Computed values

| crystal | space group | system | functional | remark | electron affinity (EA) [eV] | experiment |
|---|---|---|---|---|---|---|
| hexagonal Na₃Sb(0001) surface | No. 194 | 9.5 Å film | HSE06@PBE | - | 2.04 | Na3Sb (hexagonal, P63/mmc): electron affinity 2.5 eV (n-type) |
| wurtzite ZnSe | P63mc | (11-20) surface, 4.0 Å film | LDA | - | 3.06 | ZnSe (F-43m): electron affinity 4.09 eV (approximate value) |
| Y2O3 | R-3c | (0001) surface, 7.6 Å film | HSE | - | 1.19 | Y2O3 (Ia-3): electron affinity 1.84 eV |
| β-CuCl(112̄0) surface | - | 5.6 Å film | PBE+D3(BJ) | - | 3.35 | - |
| ordered Ga₀.₅Al₀.₅As₀.₅Sb₀.₅(112̄0) surface | No. 156 | 8.4 Å film | r²SCAN | - | 3.93 | - |
| α-GeS | - | freestanding sheet, 1 layer | rev-vdW-DF2 | - | 3.52 | GeS (Pnma): electron affinity 4.11 eV (photoemission ionisation energy minus band gap) |
| M'-YTaO4 | P2/c | (010) surface, 16.3 Å film | PBE0@PBE | - | 2.48 | - |
| GeSb₂Te₄ | No. 160 | freestanding sheet, 1 layer | HSE | doubtful | 4.04 | - |
| KLaTi2O6 | I-42m | (100) surface, 5.5 Å film | GGA-PBE | - | 1.96 | - |
| Sr₂MgB₂S₆(100) surface | No. 12 | 9.7 Å film | HSE06@PBE | - | 2.40 | - |
| stishovite (SiO2) | P42/mnm | (100) surface, 8.5 Å film | GGA-PBE | - | 4.08 | SiO2 (amorphous): electron affinity 0.9 eV (298 K) |
| ordered GeS₀.₅Se₀.₅ | - | freestanding sheet | GGA-PBEsol | doubtful: the k-points may have missed a band edge, or a crossing of bands | 3.33 | - |
| Ta₂O₅(010) surface | No. 59 | 6.5 Å film | vdW-DF-C09 | - | 3.65 | Ta2O5 (phase not stated): electron affinity 3.2 eV |
| TiSiC2 | P3m1 | (11-20) surface, 6.5 Å film | r²SCAN | - | 3.32 | - |
| InAlS3 | Cm | sheet, 2 layers | HSE | doubtful | 5.13 | - |
| Nb₂HfO₆(001) surface | No. 136 | 4.5 Å film | HSE | - | 2.57 | - |